Computed values

rhombohedral InZr2B (space group R-3m, no. 166)
functional: r²SCAN
energy of formation: -0.5 eV/atom

rhombohedral Ga4NiRu2Y (space group R-3m, no. 166)
functional: SevenNet-l3i5 (machine-learned potential)
energy of formation: -0.5 eV/atom

hexagonal Co3NbB2 (space group P6/mmm, no. 191)
functional: RPA@PBEsol
remark: doubtful: it includes the strain energy of another functional's geometry
energy of formation: -0.3 eV/atom

Cu2ZnTiS2Se2 (space group Fmm2)
functional: PET-MAD-S 1.6 (machine-learned potential)
energy of formation: -0.8 eV/atom

LiRhSe2 (space group R-3m)
functional: RPA@r2SCAN
energy of formation: -0.8 eV/atom

Cs3RbNa2BiAs (space group P3m1)
functional: HSE06
remark: doubtful: it includes the strain energy of another functional's geometry
energy of formation: -0.4 eV/atom

Ti2CrN (space group R3m)
functional: GGA-PBEsol
energy of formation: -0.8 eV/atom

monoclinic BiLa4As2Te (space group P2/m, no. 10)
functional: GGA-PBEsol
energy of formation: -1.5 eV/atom

orthorhombic Al3Fe2Mn (space group Cmmm, no. 65)
functional: PET-OMat-S (machine-learned potential)
energy of formation: -0.3 eV/atom

rhombohedral Sn7SSe5Te (space group R3m, no. 160)
functional: r²SCAN
energy of formation: -0.4 eV/atom

rhombohedral BiSnCa2O6 (space group R3, no. 146)
functional: GGA-PBEsol
energy of formation: -2.1 eV/atom

cubic CdRbCl3
functional: MS1
energy of formation: -1.5 eV/atom
experiment: CdRbCl3 (Pnma): formation enthalpy = -856.3 kJ/mol (by solution calorimetry)

trigonal AlIn2NAs2 (space group P-3m1, no. 164)
functional: r2SCAN+D3(BJ)
remark: doubtful: it includes the strain energy of another functional's geometry
energy of formation: 0.0 eV/atom

hexagonal ordered Sn2CTe0.5Se0.5 (space group P-6m2, no. 187)
functional: N12
remark: doubtful: it relaxed to a cell whose proportions differ from the given one's by over 8%
energy of formation: 0.6 eV/atom

TiTaCo4Ir2 (space group Pmm2)
functional: BEEF-vdW
remark: doubtful
energy of formation: -0.4 eV/atom

Y3Co2Zn (space group P4/mmm)
functional: WC
remark: doubtful: it includes the strain energy of another functional's geometry
energy of formation: -0.2 eV/atom

orthorhombic AlLuC (space group Cmcm, no. 63)
functional: r2SCAN+SOC
remark: doubtful: it includes the strain energy of another functional's geometry
energy of formation: -0.6 eV/atom

hexagonal GaS (space group P6_3/mmc, no. 194), initially wurtzite
functional: LDA
remark: doubtful: it includes the strain energy of another functional's geometry
energy of formation: -0.5 eV/atom
experiment: GaS (hexagonal, P63/mmc): formation enthalpy = -209.2 kJ/mol (298 K)

monoclinic AlAgY (space group C2/m, no. 12)
functional: r²SCAN
energy of formation: -0.5 eV/atom

CrPd2Rh (space group P4/mmm)
functional: PET-OMat-S (machine-learned potential)
energy of formation: 0.0 eV/atom

tetragonal ordered MgGe0.5Si0.5N2 (space group I-4, no. 82)
functional: PET-OMAD-S (machine-learned potential)
energy of formation: -1.0 eV/atom

monoclinic CCl3F3Si (space group C2/m, no. 12)
functional: r2SCAN+D3(BJ)
energy of formation: -1.6 eV/atom

tetragonal SnAg4Te4 (space group I-42m, no. 121)
functional: GGA-PBEsol
energy of formation: 0.0 eV/atom

Ti2Co3Cu (space group R-3m)
functional: r²SCAN
remark: doubtful
energy of formation: -0.2 eV/atom

YMnC (space group P42/mmc)
functional: HSE06
remark: not the ground state; doubtful
energy of formation: -0.2 eV/atom

monoclinic Ga16MgCa3 (space group Pm, no. 6)
functional: SevenNet-l3i5 (machine-learned potential)
energy of formation: -0.3 eV/atom

monoclinic C14H18Au2Cl4N2 (space group C2/m, no. 12)
functional: r2SCAN+D3(BJ)
energy of formation: -0.2 eV/atom

W3Pd2 (space group I4/mmm)
functional: PET-OMAD-S (machine-learned potential)
energy of formation: 0.1 eV/atom

VPbGe (space group P3112)
functional: GGA-PBEsol
energy of formation: 0.3 eV/atom

tetragonal ordered GeSe0.25S0.25Te0.5 (space group I-4, no. 82)
functional: r²SCAN
energy of formation: 0.2 eV/atom

Zn2Hg3Te5 (space group I-4m2)
functional: GGA-PBEsol
energy of formation: -0.2 eV/atom

Ni5In2Pb (space group I4/mmm)
functional: SCAN
remark: doubtful: it includes the strain energy of another functional's geometry
energy of formation: 0.1 eV/atom